Calculated properties

triclinic Ca17CuMo6O35F in P1, (1 -2 0) slab by r²SCAN -> surface energy per unit area 0.9 J m-2
cubic silicon disulfide in Pn-3m by HSE06 -> ΔE_f -0.7 eV per atom; vs measured: SiS2 (Ibam): formation enthalpy -250 kJ/mol (298 K, thermochemical tables)
orthorhombic TiAg2Al2 in Cmmm by r²SCAN -> magnetic moment per atom 0.0 μB per atom
Gd17BiO27 in P3 by r²SCAN (remark: the magnetic order is undecided) -> magnetic moment per atom 0.2 μB per atom